When tetragonal La3FeAl2O9 [P4/mmm, no. 123] is calculated with PW91 (remark: doubtful), the largest spin moment on one atom is 2.155 μB.

We ran PBE+U on TlSnCrF7 [Cmcm] and found that its largest spin moment on one atom is 3.770 μB.

When hexagonal K3FeCo2F9 [P6_3/mmc, no. 194] is calculated with r2SCAN, the largest spin moment on one atom is 3.910 μB.

When orthorhombic Co5Ga3GeSi [Cmcm, no. 63] is calculated with PBE, the largest spin moment on one atom is 0.240 μB.

When monoclinic Au3VO4 [C2/c, no. 15] is calculated with r2SCAN, the largest spin moment on one atom is 0.000 μB.

When rhombohedral FeAlO3 [R32, no. 155] (at 4 gigapascals) is calculated with r²SCAN+rVV10, the largest spin moment on one atom is 3.743 μB.

We ran PBEsol on rhombohedral ordered MnSe0.5Te0.5 [R-3m, no. 166] (sheared by +3.6% between the [11-20] and [1-100] axes) and found that its largest spin moment on one atom is 3.989 μB, its energy relative to the unstrained cell is 3.018 meV/atom and its shear stress is 1.333 GPa.

When ZrV6Pb2O18 [P1] is calculated with r2SCAN, the largest spin moment on one atom is 0.970 μB.

When trigonal Cd3MnAs2I2 [P3m1, no. 156] (+2% axial strain along [1-100] at fixed cross-section) is calculated with PBEsol, the largest spin moment on one atom is 4.214 μB, the energy relative to the unstrained cell is 2.246 meV/atom and the uniaxial stress, positive in tension is 1.164 GPa.

When a two-dimensional structure of MnP2GeS6 is calculated with PBE, the largest spin moment on one atom is 4.196 μB.

When hexagonal Ta3V7P6 [P-62m, no. 189] is calculated with PBE, the largest spin moment on one atom is 0.000 μB.

When MoVSe4 [P-6m2] is calculated with rev-vdW-DF2, the largest spin moment on one atom is 0.839 μB.

When hexagonal EuPt4Tl2In2 [P6_3/mmc, no. 194] is calculated with PBE+U, the largest spin moment on one atom is 6.670 μB.

We ran PBE on monoclinic CoNiO2 [P2/m, no. 10] (+2.4% equibiaxial strain in (100)) and found that its largest spin moment on one atom is 2.419 μB, its energy relative to the unstrained cell is 7.473 meV/atom and its mean in-plane stress, positive in tension is 5.459 GPa.

We ran B3LYP on wolframite nickel tungstate (remark: not the ground state) and found that its largest spin moment on one atom is 1.684 μB. Experimentally, it has an ordered moment of 2.25 μB (single crystal, for Ni, single-crystal neutron diffraction).

When orthorhombic Sc2CoHfGe3 [Pnma, no. 62] is calculated with PBE, the largest spin moment on one atom is 0.000 μB.

We ran PBEsol on tetragonal CaRuO2S [P4/mmm, no. 123] (remark: doubtful) and found that its largest spin moment on one atom is 0.357 μB.

We ran PBE+U on triclinic SrFe2P4O14 [P-1, no. 2] (FM state) and found that its largest spin moment on one atom is 4.450 μB.

When orthorhombic TiV2NbSe8 [Cmm2, no. 35] is calculated with PBEsol (remark: doubtful), the largest spin moment on one atom is 0.892 μB.

We ran PBE+U on trigonal Na2Mn6AgO12 [P-3, no. 147] and found that its largest spin moment on one atom is 3.710 μB.

When orthorhombic Sr3Ni6P2Sb4 [Immm, no. 71] is calculated with PBE, the largest spin moment on one atom is 0.000 μB.

We ran r2SCAN on SrFe2HfO6 [R3] (+1% biaxial strain in the (0001) plane) and found that its largest spin moment on one atom is 3.981 μB, its energy relative to the unstrained cell is 2.371 meV/atom and its mean in-plane stress, positive in tension is 3.419 GPa.

We ran r2SCAN on Rb3Mn2O4 [Cmcm] and found that its largest spin moment on one atom is 3.450 μB.

We ran PBE on Nb2MnP [I-4] and found that its largest spin moment on one atom is 1.470 μB.